Calculated properties

Within GGA-PBE, Sc4In3N7 (space group R-3m, rhombohedral) is found to have a calculated largest gap near EF of 0.538 eV and a calculated HOMO-LUMO gap of 0.538 eV.

The point defect Hf_i⁰ in t-HfO2 (supercell size: 24 atoms) was studied in GGA-PBE, where its calculated largest gap near EF equals 1.951 eV and its calculated HOMO-LUMO gap equals 1.080 eV. As measured, undoped HfO2 (phase not stated) has a band gap of 5.8 eV (approximate value).

The point defect Si_In (next to 1 In and 3 Se) in In2SeS (space group P-6m2, hexagonal) (6.25% Si doping, +0.8% biaxial strain in the (0001) plane) was studied in HSE, where its calculated largest gap near EF equals 0.918 eV and its calculated HOMO-LUMO gap equals 0.000 eV.

The point defect Hg_Cd in CdGa2GeN4 (space group I-4, tetragonal) (doped at 1 in 4, biaxially strained by +1.5% in the (001) plane) was studied in PBE0@PBE, where its calculated largest gap near EF equals 2.514 eV and its calculated HOMO-LUMO gap equals 2.514 eV.

Within r²SCAN, the point defect V_Zr⁰ in cubic ZnZrF6 (supercell size: 32 atoms) is found to have a calculated largest gap near EF of 5.894 eV and a calculated HOMO-LUMO gap of 0.000 eV.

The point defect Se_Mg⁰ in MgCdSe2 (space group R3m, rhombohedral) (supercell size: 28 atoms) was studied in PBE+D3, where its calculated largest gap near EF equals 1.071 eV and its calculated HOMO-LUMO gap equals 1.071 eV.

The point defect Ga_Al⁰ (next to 2 As and 2 Sb) in Ga3Al2As4Sb (space group Imm2, orthorhombic) (supercell size: 30 atoms) was studied in HSE06@PBE, where its calculated largest gap near EF equals 0.920 eV and its calculated HOMO-LUMO gap equals 0.920 eV.

Ta substituting for Nb in NbOI2 (space group C2) (25% Ta) was studied in HSE06@PBE, where its calculated largest gap near EF equals 1.551 eV and its calculated HOMO-LUMO gap equals 1.551 eV. Experiment gives NbOI2 (C2) an optical gap of 1.74 eV (nanostructure, 100 nm, optical absorption).

Within HSE, YSc2Al3N6 (space group Cm, monoclinic) is found to have a calculated largest gap near EF of 2.077 eV and a calculated HOMO-LUMO gap of 2.077 eV.

Ge3Si11 (space group Imm2, orthorhombic) was studied in SCAN, where its calculated largest gap near EF equals 0.706 eV and its calculated HOMO-LUMO gap equals 0.706 eV.

Within GGA-PBEsol, Al substituting for Si (site 3 of 5) in SnSi5C6 (space group Cm) (1 in 10) is found to have a calculated largest gap near EF of 1.851 eV and a calculated HOMO-LUMO gap of 0.000 eV.

Within HSE, Al5GaN6 (space group P31m) is found to have a calculated largest gap near EF of 5.347 eV and a calculated HOMO-LUMO gap of 5.347 eV.

The point defect Te_P in Na3AlP2 (space group Ibam, orthorhombic) (x_Te = 12.5%) was studied in DFT-LDA, where its calculated largest gap near EF equals 1.202 eV and its calculated HOMO-LUMO gap equals 0.000 eV.

Within HSE03, the point defect Ti_Al (site 3 of 6) in GaAl6P7 (space group Cm, monoclinic) (1 of 18 replaced) (remark: doubtful) is found to have a calculated largest gap near EF of 1.589 eV.

Within RPBE, the point defect H_i⁰ in wurtzite ZnS (space group P63mc, hexagonal) (36-atom supercell at -0.5% (0001) epitaxial strain) is found to have a calculated largest gap near EF of 1.965 eV and a calculated HOMO-LUMO gap of 0.212 eV. As measured, undoped ZnS (2H, P63mc) has a band gap of 3.91 eV (2 K, gap at Gamma).

A neutral O vacancy in Si2N2O (space group Cmc21) (30-atom cell) was studied in HSE06@PBE, where its calculated largest gap near EF equals 5.659 eV and its calculated HOMO-LUMO gap equals 5.659 eV.

Within PBE0, InGaN2 (space group R3m, rhombohedral) (remark: doubtful) is found to have a calculated largest gap near EF of 1.774 eV. Experimentally, In0.5Ga0.5N (alloy, wurtzite, P63mc) has a band gap of 1.75 eV (film, 295 K, optical absorption).

Within HSE06@PBE, a neutral Mg-on-Zn antisite in MgCdZnS3 (space group P3m1) (24-atom cell) (remark: doubtful) is found to have a calculated largest gap near EF of 2.935 eV.

Within r²SCAN, the point defect V_O⁰ in Na3OCl (space group Pm-3m, cubic) (supercell size: 35 atoms) is found to have a calculated largest gap near EF of 1.577 eV and a calculated HOMO-LUMO gap of 1.577 eV.

HfTi3O8 (space group Immm, orthorhombic) was studied in HSE, where its calculated largest gap near EF equals 3.486 eV and its calculated HOMO-LUMO gap equals 3.486 eV.

A neutral O interstitial in TeO2 (space group P43212) (24-atom cell) was studied in B3LYP, where its calculated largest gap near EF equals 3.544 eV and its calculated HOMO-LUMO gap equals 3.544 eV. Measurements on undoped TeO2 (α, P41212) find an optical gap of 3.75 eV.

Within r²SCAN, the point defect Ta_i⁰ in Ta2O5 (space group Pbam, orthorhombic) (supercell size: 28 atoms) is found to have a calculated largest gap near EF of 2.344 eV and a calculated HOMO-LUMO gap of 0.224 eV. As measured, Ta2O5 (phase not stated) has a band gap of 4.0 eV (n-type).

Te substituting for I (4-fold site) in Li4SrSe2I2 (space group P4/mmm) (1 in 8) was studied in GGA-PBEsol, where its calculated largest gap near EF equals 2.016 eV and its calculated HOMO-LUMO gap equals 0.093 eV.

Within GGA-PBE, LiZnSb (space group Cmc21) is found to have a calculated largest gap near EF of 0.681 eV and a calculated HOMO-LUMO gap of 0.681 eV.

The point defect Hg_Al (next to 2 P and 2 Sb) in Al3PSb2 (space group Cm, monoclinic) (1 of 15 replaced) was studied in GGA-PBEsol, where its calculated largest gap near EF equals 0.892 eV and its calculated HOMO-LUMO gap equals 0.000 eV.

Within HSE, the point defect Sb_S in a sheet of WSSe (1 of 12 replaced) is found to have a calculated largest gap near EF of 1.548 eV, a calculated HOMO-LUMO gap of 0.323 eV and a maximum site-projected spin moment of 0.132 μB.

A neutral Li interstitial in BiFe2AlO6 (space group R3) (40-atom cell) was studied in r2SCAN0 (remark: doubtful), where its calculated largest gap near EF equals 1.982 eV.

Sc substituting for Y (site 2 of 2) in cubic Y2O3 (space group Ia-3) (1 in 16) was studied in GGA-PBE, where its calculated largest gap near EF equals 4.134 eV and its calculated HOMO-LUMO gap equals 4.134 eV. Experiment gives undoped Y2O3 (cubic, Ia-3) a band gap of 5.6 eV.

Within r2SCAN+rVV10, a neutral Ga vacancy (4-fold site) in inverse spinel MgGa2O4 (space group Imma) (28-atom cell) is found to have a calculated largest gap near EF of 2.147 eV and a calculated HOMO-LUMO gap of 0.000 eV.

Within B3LYP, the point defect Zn_Al in GaAlO3 (space group R32, rhombohedral) (x_Zn = 25%) is found to have a calculated largest gap near EF of 4.720 eV, a calculated HOMO-LUMO gap of 0.000 eV, a total spin magnetic moment of the cell of 1 μB and a maximum site-projected spin moment of 0.142 μB. In the lab, GaAlO3 (alloy, R-3c) shows a band gap of 6.45 eV (film, XPS energy-loss onset).

A neutral Sc vacancy (site 1 of 2) in YSc2InN4 (space group I-4m2) (under -0.75% of biaxial strain in the (001) plane, 40-atom cell) was studied in DFT-LDA (remark: doubtful: the moment doesn't fit the electron count, so bands are partly filled on this k-mesh), where its calculated largest gap near EF equals 1.062 eV and its calculated HOMO-LUMO gap equals 0.000 eV.

A neutral N vacancy (site 1 of 8) in Hf2ZrSi3N8 (space group P1) (28-atom cell) was studied in GGA-PBEsol, where its calculated largest gap near EF equals 0.818 eV and its calculated HOMO-LUMO gap equals 0.149 eV.